Calculated properties

At the SevenNet-0 (machine-learned potential) level, MgScB<sub>4</sub> (magnesium scandium boride) in Pmmm, #47 shows a cell volume per atom of 9.9 Å³/atom. At the r²SCAN+D3(BJ) level, covellite copper(II) sulfide in P6<sub>3</sub>/mmc, #194 shows a cell volume per atom of 16.4 Å³/atom. In experiments on it, the volume is 16.97 Å³/atom (diffraction). According to PBEsol, monoclinic InGaAl2O6 in Cm, no. 8 (biaxial ε_∥ = -1.5%, (010) plane) has a cell volume per atom of 10.6 Å³/atom. According to LDA, Pb4SSe3 in P-6m2 has a cell volume per atom of 33.9 Å³/atom. At the PBEsol level, Zn5S4Se in R3m (+0.5% uniaxial strain along [1-100]) shows a cell volume per atom of 19.9 Å³/atom. At the optB88-vdW level, hexagonal hafnium diboride (uniaxially strained by +1.6% along [0001]) shows a cell volume per atom of 10.0 Å³/atom. Experiment gives unstrained HfB2 (P6/mmm) a volume of 9.90 Å³/atom (diffraction). At the LDA level, ordered InP<sub>0.25</sub>As<sub>0.75</sub> in Pmm2, #25 shows a cell volume per atom of 26.9 Å³/atom. According to PBE, CuPt-ordered In<sub>0.5</sub>Ga<sub>0.5</sub>As in R3m, #160 ((0001) plane strained biaxially by -1.5%) has a cell volume per atom of 26.1 Å³/atom. According to PBEsol, GeSi7 in R3m has a cell volume per atom of 20.4 Å³/atom. According to TPSS, Sc5AlN6 in R32 has a cell volume per atom of 13.0 Å³/atom. At the PBEsol level, TiHfCo2Si2 in P21/m shows a cell volume per atom of 13.4 Å³/atom. At the PBE level, ZnSiN2 in P3m1 (-0.5% uniaxial strain along [0001]) shows a cell volume per atom of 10.8 Å³/atom. At the PET-OMat-S (machine-learned potential) level, CaF2-type cobalt disilicide (under 15 GPa) shows a cell volume per atom of 11.9 Å³/atom. In experiments on CoSi2 (Fm-3m) at ambient pressure, the volume is 12.87 Å³/atom (diffraction). At the PET-MAD-S 1.6 (machine-learned potential) level, GaAlSc<sub>2</sub>SiO<sub>8</sub> in Cm, #8 ((010) plane strained biaxially by +1%) shows a cell volume per atom of 10.5 Å³/atom. According to PBE+D3(BJ), Bi2Sb2Se3Te3 in Pm (-1.5% biaxial strain in the (001) plane) has a cell volume per atom of 29.7 Å³/atom. At the PBE level, ferroelectric orthorhombic hafnium oxide shows a cell volume per atom of 11.2 Å³/atom. In experiments on HfO2 (P21/c), the volume is 11.53 Å³/atom (diffraction).